{"compound": "monoclinic ordered Ba0.5Sr0.5Rh2Ge2", "space_group": "C2/m, monoclinic", "system": "(010) face, 6.3 Å thick layer", "method": "DFT (PBE)", "theoretical bandgap energy [eV]": 0.0}
{"compound": "ZrGeTe4", "space_group": "Cmc21", "system": "(110) surface, 3.8 Å film", "measured": "bulk ZrGeTe4 (Cmc21): band gap = 0.5 eV (photoresponse onset)", "method": "HSE06@PBE", "theoretical bandgap energy [eV]": 1.8}
{"compound": "hexagonal FeGe", "space_group": "P6/mmm, hexagonal", "system": "(10-10) face, 14.3 Å thick layer", "measured": "bulk FeGe (hexagonal kagome (CoSn type), P6/mmm): band gap = 0 eV (metallic, no gap)", "method": "DFT-LDA", "theoretical bandgap energy [eV]": 0.0}
{"compound": "GaS", "space_group": "R3m", "system": "sheet, 2 layers", "measured": "GaS (3-layer polytype, R3m): band gap = 2.53 eV (nanostructure, optical)", "method": "r2SCAN meta-GGA", "theoretical bandgap energy [eV]": 2.4}
{"compound": "hexagonal ordered Sn0.5Si0.5C", "space_group": "P-6m2, hexagonal", "method": "HSE06 hybrid DFT", "theoretical bandgap energy [eV]": 1.2}
{"compound": "BaSi2", "space_group": "P6/mmm", "measured": "BaSi2 (orthorhombic): band gap = 1.3 eV (polycrystal, resistivity vs temperature)", "method": "SCAN", "theoretical bandgap energy [eV]": 0.0}
{"compound": "KC", "space_group": "Immm", "system": "(100) surface, 9.3 Å film", "method": "PBE+D3(BJ)", "theoretical bandgap energy [eV]": 2.8}
{"compound": "orthorhombic IrNiSi2", "space_group": "Pmn21, orthorhombic", "system": "(100) face, 5.2 Å thick layer", "method": "vdW-DF-C09", "theoretical bandgap energy [eV]": 0.0}
{"compound": "NbTaC", "space_group": "P3m1", "method": "r2SCAN meta-GGA", "theoretical bandgap energy [eV]": 0.0}
{"compound": "monoclinic Sb2SeTe2", "space_group": "Pm, monoclinic", "system": "(010) face, 14.7 Å thick layer", "measured": "bulk Sb2SeTe2 (alloy, R-3m): band gap = 0.24 eV (300 K, infrared transmission)", "method": "rSCAN", "theoretical bandgap energy [eV]": 0.5}
{"compound": "rock-salt MgO", "measured": "band gap = 7.5 eV (cubic)", "method": "DFT-LDA", "theoretical bandgap energy [eV]": 4.8}
{"compound": "cubic Ba2SnTiO6", "space_group": "Fm-3m, cubic", "method": "HSEsol", "theoretical bandgap energy [eV]": 4.2}